Calculated properties

With PBEsol, we obtain for rock-salt CrN in Fm-3m (remark: not the ground state) a bulk modulus B of 220 GPa. When it is measured, the bulk modulus is 257 GPa (powder, 300 K, synchrotron X-ray diffraction in a large-volume press).
Calculations on RuPd in P4/mmm (at the lattice parameters of NiRu) with PBEsol yield a bulk modulus B of 553 GPa.
Calculations on SnSiO4 in P21 with SevenNet-0 (machine-learned potential) yield a bulk modulus B of 12 GPa.
Calculations on chalcopyrite magnesium silicon phosphide with SevenNet-0 (machine-learned potential) yield a bulk modulus B of 70 GPa.
Calculations on GeTi2O6 in C2 with rigid-ion Morse (force field) (remark: doubtful) yield a bulk modulus B of 97 GPa.
Calculations on In5PAs3Sb in R3m with PBEsol yield a bulk modulus B of 54 GPa.
Calculations on CdPd in P-6m2 (at the lattice parameters of AgCd) with r2SCAN yield a bulk modulus B of 68 GPa.
Calculations on Ta2LiNaO6 in R3 with PBE yield a bulk modulus B of 107 GPa.
Calculations on In3BP4 in P-43m with PBE yield a bulk modulus B of 74 GPa.
Calculations on B2 ScAg in Pm-3m with optB88-vdW yield a bulk modulus B of 83 GPa.
Calculations on KSrZrNbO6 in P4/nmm with MACE-MPA-0 (machine-learned potential) yield a bulk modulus B of 153 GPa.
With LDA, we obtain for LuSi2TaO8 in I-4m2 a bulk modulus B of 239 GPa.
With PET-OMat-S (machine-learned potential), we obtain for ordered Cs0.5K0.5Br in P-3m1 a bulk modulus B of 12 GPa.
Calculations on ordered InP0.5Sb0.5 in R3m with revPBE+D3(BJ) yield a bulk modulus B of 52 GPa.
With PBE, we obtain for zinc blende ZnTe a bulk modulus B of 43 GPa. Experiment gives ZnTe (F-43m) a bulk modulus of 50.9 GPa.
With LDA, we obtain for AlScYN3 in P3m1 a bulk modulus B of 215 GPa.